With GFN1-xTB (tight binding), we obtain for WZ AlAs (at 3 GPa) an atomic volume of 20.8 A^3/atom. In experiments on AlAs (F-43m) at ambient pressure, the volume is 22.67 Å³/atom (diffraction).
Calculations on MgCd₂ZnTe₄ (space group Amm2) with r2SCAN yield an atomic volume of 33.1 A^3/atom.